{"formula": "AuScO2", "sg": "P63/mmc", "xc": "GGA-PBEsol", "volume [Å³ per atom]": 13.5}
{"formula": "CaAgCuF6", "sg": "R-3", "xc": "r2SCAN meta-GGA", "volume [Å³ per atom]": 14.7}
{"formula": "AgBO2", "sg": "P21/c", "xc": "r2SCAN+rVV10", "volume [Å³ per atom]": 11.2}
{"formula": "BiCaO2Br", "sg": "I4mm", "xc": "optB86b-vdW", "volume [Å³ per atom]": 19.5}
{"formula": "Cu2KO4", "sg": "Fmmm", "xc": "r2SCAN meta-GGA", "volume [Å³ per atom]": 15.3}
{"formula": "Na2CsBP2", "sg": "Cm", "xc": "r2SCAN+rVV10", "volume [Å³ per atom]": 28.4}
{"formula": "Au4I5Br", "sg": "P1", "xc": "r2SCAN+rVV10", "volume [Å³ per atom]": 33.8}
{"formula": "NiYSi2", "sg": "Cmcm", "xc": "r2SCAN meta-GGA", "volume [Å³ per atom]": 16.3}
{"formula": "NiPrO3", "sg": "Pnma", "xc": "r2SCAN meta-GGA", "volume [Å³ per atom]": 11.1, "measured": "volume 11.12 Å³/atom (diffraction)"}
{"formula": "ZnBaF4", "sg": "I41/a", "xc": "r2SCAN+rVV10", "volume [Å³ per atom]": 16.3, "measured": "ZnBaF4 (Cmc21): volume 14.87 Å³/atom (200 K, diffraction)"}
{"formula": "CuFeS2", "sg": "Pna21", "xc": "r2SCAN meta-GGA", "volume [Å³ per atom]": 18.1, "measured": "CuFeS2 (I-42d): volume 18.22 Å³/atom (diffraction)"}
{"formula": "FeNaGe", "sg": "P4/nmm", "xc": "r2SCAN meta-GGA", "volume [Å³ per atom]": 19.3}
{"formula": "MoY2Li2O5", "sg": "P-1", "xc": "r2SCAN+U", "volume [Å³ per atom]": 12.7}
{"formula": "Ca2SiS4", "sg": "Fd-3m", "xc": "r2SCAN meta-GGA", "volume [Å³ per atom]": 22.5}
{"formula": "Mo4AlS8", "sg": "F-43m", "xc": "GGA-PBE", "volume [Å³ per atom]": 18.1, "measured": "volume 17.65 Å³/atom (diffraction)"}
{"formula": "RuCrLaNaO6", "sg": "P21", "xc": "r2SCAN+U", "volume [Å³ per atom]": 11.4}